Simulation summary

Formula	Symmetry	System	Method	Remark	Result	experiment
CaWO4	I41/a	-	HSE06	-	calculated minimum vertical band gap 5.594 eV	-
Ag2SiO3 (silver metasilicate)	Pmmn	-	PBEsol	-	formation energy -1.34 eV atom⁻¹	-
TaSn2S3TeSe2	Cm	-	r2SCAN+D3(BJ)	-	D_calc 5.839 g/cc; average distance from each atom to its closest neighbor 2.594 Å; unit-cell edge length a 14.10 Å; b lattice parameter 3.615 Å; c-axis length 9.240 Å; β (conventional cell) 104.9 °	-
anatase TiO2	I41/amd	Mg substituting for Ti, 1 in 10	HSE03	-	calculated max. energy gap near EF 2.712 eV; calculated E_LUMO − E_HOMO 0.031 eV; cell spin magnetic moment 1.999 μB; maximum site-projected spin moment 0.340 μB	undoped TiO2 (anatase, I41/amd): band gap = 3.21 eV (powder, UV-vis diffuse reflectance)
La6Rh2CoPt	R3	-	r2SCAN	-	electronic density of states near the Fermi level (within about 0.4 eV) 0.713 states/eV per atom	-
LaScSe2(11-20) surface	R-3m	7.9 Å thick film	HSE06	-	calculated energy band gap 0.00 eV	-
Ti4CoZn3(110) surface	P4/mmm	10.7 Å thick film	PBEsol	-	specific surface energy 2.01 J m⁻²	-
ZrTi2SnSe8	C2/m	two-dimensional crystal, 2 layers thick	MGGAC	-	electron work function 6.27 eV	-
Mn2Au4Pd3	C2/m	-	HSE06	not the ground state	volume 16.3 Å3/atom	-
A15 V3Pd	Pm-3n	Ga substitutional on Pd, 25% Ga doping	LDA	-	electronic density of states near the Fermi level (within about 0.4 eV) 1.166 states/eV per atom	-
Fe3Co2Ni7(001) surface	C2	6.0 Å thick film	BEEF-vdW	-	electron work function 5.23 eV	-
CuCrS2 (copper chromium disulfide)	R3m	(11-20) facet, 3.5 Å thick film	r2SCAN	doubtful: it includes the strain energy of another functional's geometry	specific surface energy 0.60 J m⁻²	-